compound & space group & theory & remark & result & experiment \\
\hline
Li2HfF6 & P-31m & DD-r2SCANH with spin-orbit coupling & - & calculated band gap 13.43 eV & - \\
MoO3·H2O & P21 & r2SCAN & - & V/N 10.4 Å^3/atom & - \\
Ba1 Br6 Sc1 Tl1 & P-1 & r2SCAN+rVV10 & - & magnetic moment per atom 0.00 μB/atom & - \\
TlLaSe2 & Fd-3m & r2SCAN+rVV10, averaged at 300 K & - & mean hole effective mass mh* 0.46 m_e & - \\
Lu2Rh3Cd & P4/mmm & r2SCAN & - & V/N 17.7 Å^3/atom & - \\
Ge3 S7 Se5 Zn6 & Cm & an independent-particle absorption spectrum (r2SCAN, shifted to HSE06's gap) & - & birefringence (λ = 589 nm) 0.049; refractive index at 589 nm 2.57; calculated absorption onset offset E_onset − Eg 0.06 eV & - \\
Nb4 Ni1 P1 & P4/nbm & r2SCAN & - & formation energy from the elements -0.60 eV atom⁻¹ & - \\
Ca13 Mg8 O42 Te7 & Cm & r2SCAN & without LO-TO splitting & top zone-centre optical mode 786 1/cm & - \\
P2 S6 Sn1 & Pnn2 & r2SCAN+rVV10 & - & magnetic moment per atom 0.00 μB/atom & - \\
Ag1 Ba1 Co1 F6 & F-43m & r2SCAN+U & without LO-TO splitting & top zone-centre optical mode 589 1/cm & - \\
Na3 Rh1 Si1 & P-6m2 & r2SCAN, from the optical spectrum & - & Drude plasma energy ħω_p 5.15 eV & - \\
Cs1 Li1 O3 Sn2 & R-3c & HSE06 & - & calculated band gap 2.41 eV & - \\
In3 S2 Te1 Tl3 & P31m & r2SCAN+rVV10 & without LO-TO splitting & top zone-centre optical mode 207 1/cm & - \\
Al1 Ga1 Ru1 & I4mm & r2SCAN & - & magnetic moment per atom 0.00 μB/atom & - \\
In1 P1 S1 Zn1 & Pmn21 & DD-r2SCANH with spin-orbit coupling & - & calculated band gap 1.83 eV & - \\
Ho1 I1 O1 & P4/nmm & r2SCAN+D4 & - & formation energy from the elements -3.08 eV atom⁻¹ & - \\
In3Ga2Cl7 & R3 & HSE06 & - & calculated direct band gap 3.57 eV & - \\
Cl7 Cu1 Se1 & P1 & r2SCAN & - & calculated band gap 0.84 eV & - \\
BiThN & P4/nmm & r2SCAN & - & formation energy from the elements -1.36 eV atom⁻¹ & - \\
Nb1 Re1 Si1 & P-62m & PBEsol & - & formation energy from the elements -0.55 eV atom⁻¹ & - \\
Cs3 Tl5 & R3m & r2SCAN+rVV10 & - & V/N 40.0 Å^3/atom & - \\
C1 Na2 O3 & C2 & r2SCAN & without LO-TO splitting & top zone-centre optical mode 1457 1/cm & C1 Na2 O3 (C2/m): highest zone-centre phonon 1425 cm⁻¹ (film, 80 K, infrared absorption) \\
Be1 H4 Li2 & I-4 & r2SCAN & - & r2SCAN high-frequency relative permittivity 2.87 & - \\
Li5Sb4 & Immm & r2SCAN+rVV10 & - & crystallographic density Dx 4.66 g/cm³; decomposition energy (negative if stable) 55 meV per atom; cohesive energy per atom 2.64 eV atom⁻¹; DOS at the Fermi level 0.21 per eV per atom & - \\